Compound; Space group; System; Theory; Remark; Result; expt.
CsRbK2BeAs2; No. 160; -; HISS; -; mean electron mass 0.29 electron masses; -
LiMgAuSe2; Pccm; -; HSE06; -; theoretical smallest direct gap 3.285 eV; -
CsKPt3Se4; No. 42; -; HSE06; -; mean distance from Cs to its 15 nearest neighbours 3.941 Å; -
B4PBiSb2; No. 160; -; PET-OMAD-S (machine-learned potential); -; volume 16.7 Å³ per atom; -
CdAgRhH6; No. 216; -; LMBJ; -; mean electron mass 0.71 electron masses; -
ZnLa2; No. 63; fixed MgLa2 cell; PBEsol; without LO-TO splitting; top optical phonon 116 cm⁻¹; -
In2Al3As3Bi2; No. 160; -; rSCAN; doubtful: it includes the strain energy of another functional's geometry; energy of formation -0.23 eV per atom; -
Cs2SiH6; No. 225; -; rSCAN; -; hole mass (harmonic mean over directions) 1.843 m_e; -
CdHg2ZnTe4; No. 25; -; GW (G₀W₀@r2SCAN); -; theoretical band gap 0.71 eV; -
V; Im-3m; -; r2SCAN+rVV10; -; "density of states within about 0.2 eV of the Fermi level 1.675 states/eV per atom; mean Fermi velocity 4.146 10⁵ m/s; Drude plasma energy (mean over directions) 8.245 eV; resistivity times mean free path, ρλ (mean over directions) 3.531 10⁻¹⁶ Ω m²"; plasma energy = 4.9 eV (295 K, Drude fit)
MnCoNi2Te8; C2/m; -; LDA; "not the ground state; doubtful: it includes the strain energy of another functional's geometry"; energy of mixing from CoNiTe4 and MnNiTe4 in the P2/m structure 5.089 meV/atom; -
Ag2InGaO4; P-3m1; -; MACE-MPA-0+D3(BJ) (machine-learned potential); -; lowest optical phonon at the zone centre (negative if imaginary) 34.59 cm⁻¹; -
Cs2MgIBr3; No. 71; -; vdW-DF-C09; -; volume 38.6 Å³ per atom; -
Y2TiInN; P4/mmm; -; PBEsol; -; "elastic constant C13 72.94 GPa; elastic constant C33 231.3 GPa; elastic constant C44 75.93 GPa; largest spin moment on one atom 0.555 μB; Drude plasma energy (mean over directions) 2.890 eV; Drude plasma energy (in the basal plane) 2.880 eV"; -
KGeO6I; No. 149; uniaxial ε_[1-100] = +2.4%, ε_⊥ = 0; r2SCAN+D3(BJ); -; "energy relative to the unstrained cell 5.289 meV/atom; uniaxial stress, positive in tension 4.814 GPa"; -
NaY2AgSe4; No. 10; -; PBEsol; -; energy of formation -1.43 eV per atom; -